Calculated properties

With MACE-MPA-0 (machine-learned potential), we obtain for CoAgCu3 (Imm2, No. 44) ([010] axis strained uniaxially by -1%) a cell volume per atom of 13.1 Å^3/atom.
Calculations on IrNb (P4/mmm) with DFT-PBEsol yield a density of states within about 0.4 eV of the Fermi energy of 0.813 states/eV per atom.
With AM05, we obtain for LiFeAs (P4/nmm, No. 129) a calculated bandgap of 0.00 eV.
With Stillinger-Weber (force field), we obtain for a freestanding sheet of MoSSe (-1% in-plane biaxial strain) an E_strained − E_unstrained of 2.516 meV/atom and an average in-plane stress (tensile positive) of -1.381 N/m.
In experiments on Al2O3 (R-3c), the band gap is 8.8 eV. Calculations on Al2O3 (R3m, No. 160) with GW (G0W0@PBEsol) yield a calculated Eg^dir of 6.663 eV.
In experiments on WMoS2Se2 (alloy, P63/mmc), the optical gap is 1.74 eV (nanostructure, UV-Vis absorbance). With r²SCAN0, we obtain for WMoS2Se2 (P3m1, No. 156) ([11-20] axis strained uniaxially by -2%) a calculated bandgap of 1.57 eV.
Calculations on WPF (P-6m2, No. 187) (at a pressure of 1 GPa) with PBE+D3(BJ) yield an a-axis lattice constant of 2.803 angstrom, a unit cell dimension c of 12.72 angstrom, a ρ of 8.967 g/cc, an avg. NN distance rNN of 2.412 angstrom and a ⟨d⟩ from the F site to its 3 NNs of 2.299 angstrom.
With DFT (r2SCAN), we obtain for Na3TaSe4 (I-43m) a cell volume per atom of 26.0 Å^3/atom.
Measurements on Bi2Te3 (R-3m) find a = 4.38, c = 30.5 Å (rhombohedral) and a density of 7.7 g/cm³ (tetradymite). With PBE+D3(BJ), we obtain for Bi2Te3 (R-3m, No. 166) an a-axis lattice constant of 4.385 angstrom, a unit cell dimension c of 30.13 angstrom, a ρ of 7.951 g/cc, an avg. NN distance rNN of 3.103 angstrom, a shortest bond length from Bi to its first coordination sphere of 3.069 angstrom and a longest Bi bond length in the first coordination shell of 3.238 angstrom.
Calculations on Sr2TiRuO6 (I4/m, No. 87) (-2% (110) biaxial strain) with DFT-PBE yield a density of states within about 0.2 eV of the Fermi energy of 0.569 states/eV per atom, an E_strained − E_unstrained of 11.90 meV/atom and an avg. in-plane stress (+ = tension) of -7.924 GPa.
Calculations on Na2BiNbO6 (R3) with DFT-PBEsol yield a ΔEf of -1.88 eV/atom.
Calculations on Zn2N (R-3m) with DFT (LDA) yield a cell volume per atom of 11.2 Å^3/atom.
With MACE-MPA-0 (machine-learned potential), we obtain for Ca2In2O5 (Ima2, No. 46) a ΔEf of -2.27 eV/atom.
With PET-OMAD-S (machine-learned potential), we obtain for NbSi4C5 (P3m1, No. 156) a ΔEf of -0.09 eV/atom.
With DFT-PBE, we obtain for Sn6SSe2Te3 (C2, No. 5) a ρ of 5.883 g/cc, an avg. NN distance rNN of 2.909 angstrom, an a-axis lattice constant of 7.571 angstrom, a unit cell dimension c of 7.588 angstrom, a conventional unit-cell parameter β of 109.9 ° and a ⟨d⟩ from the Sn site to its 6 NNs of 3.124 angstrom.
With DFT-PBE, we obtain for LaLuO3 (P3m1, No. 156) an electron effective mass of 2.04 mₑ.